formula, symmetry, case, method, remark, result, experiment
ZrPd₂O₆ (112̄0) surface, "P3̄1m, trigonal", d_slab = 5.1 Å, AM05, doubtful: it includes the strain energy of another functional's geometry, γ_surf 1.37 J m-2, -
SiSn, I213, -, MGGAC, -, density of states N(E) averaged over approximately E_F ± 0.2 eV 0.220 states/eV per atom, -
Ru₄IrCo₉, "P3m1, trigonal", "cobalt-site manganese (site 2 of 9), 2.78% Mn-doped", DFT (PBEsol), -, density of states N(E) averaged over approximately E_F ± 0.4 eV 1.156 states/eV per atom; spin polarisation near the Fermi level -12.67 %; largest on-site spin moment 2.205 μB, -
kesterite Cu₂ZnGeTe₄, -, "copper-site niobium (site 2 of 2), 1 out of 8", DFT-LDA, "doubtful: the moment doesn't fit the electron count, so bands are partly filled on this k-mesh", net spin magnetic moment per cell 0.672 μB; largest on-site spin moment 0.432 μB, -
WMoS₂Se₂, "P2/m, monoclinic", -, HISS+SOC, -, theoretical minimum direct band gap 1.835 eV; orientationally averaged effective hole mass (harmonic average) 0.748 m0, "WMoS2Se2 (alloy, P63/mmc): optical gap 1.74 eV (nanostructure, UV-Vis absorbance)"
Ba₂PtPdGa₆, "R3̄m, rhombohedral", "gallium-site mercury, 1 out of 18", HSE06 hybrid DFT, -, density of states N(E) averaged over approximately E_F ± 0.4 eV 0.239 states/eV per atom, -
CoSe2, P-3m1, "sheet, 1 layer", r2SCAN+rVV10, -, vacuum work function 5.73 eV, -
CoPd (101̄0) surface, "P3̄m1, trigonal", d_slab = 6.8 Å, DFT (PBEsol), -, γ_surf 2.09 J m-2, -
CaLa₄Te₅ (100) surface, "I4/mmm, tetragonal", d_slab = 9.0 Å, HISS, doubtful: it includes the strain energy of another functional's geometry, γ_surf 0.73 J m-2, -
Sr2CoReO6, P21/c, -, r2SCAN meta-GGA, not the ground state, net magnetic moment μ 0.20 Bohr magnetons per atom, -
Rb2Pt3S4, Fmmm, "Bi substituting for S, 1 in 16", r2SCAN+rVV10, -, net spin magnetic moment per cell 1 μB; largest on-site spin moment 0.147 μB, -
Co₃Pt₂NiSi₃, "P3m1, trigonal", "silicon-site gallium (next to 7 Co and 1 Pt), 1 out of 12", HSE06 hybrid DFT, -, density of states N(E) averaged over approximately E_F ± 0.4 eV 0.306 states/eV per atom, -
CaSc₄Zn₅ (101) surface, "P4/mmm, tetragonal", d_slab = 9.9 Å, r2SCAN+D3(BJ), -, γ_surf 1.73 J m-2, -
ZrS3, P21/m, -, HSE06+D3, -, mean interlayer spacing ⟨d⟩ 9.098 Å, -
dipalladium silicide, "P4/nmm, tetragonal", "silicon-site aluminum, 1 out of 8", vdW-DF2, doubtful: it includes the strain energy of another functional's geometry, substitution energy E_sub -1.17 eV, -
MgBi2O6, P42/mnm, "Au substituting for Mg, 1 in 4", PBEsol+SOC, -, theoretical energy separation between the highest filled and lowest empty states 0.000 eV, -